Computed values

monoclinic Nb2OSi in C2, No. 5 by r²SCAN => calculated band gap E_g 0.0 eV
elemental silicon(111), H-passivated thin film, t = 15.8 Å by PBE => calculated band gap E_g 0.9 eV [experiment: bulk Si (diamond cubic, Fd-3m): band gap 1.12 eV (300 K, absorptance spectroscopy with Tauc analysis)]